When Mg4P6ON12 in I-43m is calculated with r²SCAN, the bulk modulus is 155 GPa.
When Zr2CS2 in P-3m1 is calculated with r2SCAN+rVV10, the bulk modulus is 59 GPa.
When zircon-type YVO4 is calculated with r²SCAN, the bulk modulus is 139 GPa. Measurements on YVO4 (I41/amd) find a bulk modulus of 138 GPa.
We ran r2SCAN+rVV10 on WSbI in P6_3mc and found that its bulk modulus is 44 GPa.
When Zn4In2As3I5 in Pmm2 is calculated with r2SCAN+rVV10, the bulk modulus is 32 GPa.
We ran r²SCAN on C40 TiSi2 and found that its bulk modulus is 151 GPa. Experiment gives TiSi2 (Fddd) a bulk modulus of 148.9 GPa (single crystal, Hill average of Nakamura's measured elastic constants).
We ran r2SCAN+rVV10 on Rb3Ag2GaS4 in P21/c and found that its bulk modulus is 23 GPa.
When the cesium aluminum telluride CsAlTe2 in I-42d is calculated with r2SCAN+rVV10, the bulk modulus is 23 GPa.
We ran r²SCAN on the lithium scandium zirconium nitride LiSc5Zr3N9 in Fmm2 and found that its bulk modulus is 214 GPa.
We ran r2SCAN+rVV10 on the lithium platinum selenide LiPtSe in F-43m and found that its bulk modulus is 93 GPa.
We ran r2SCAN+rVV10 on CsTlGe2Te4 in P2_1/c and found that its bulk modulus is 16 GPa.
We ran r2SCAN+rVV10 on the scandium magnesium antimonide ScMgSb in P4/nmm and found that its bulk modulus is 59 GPa.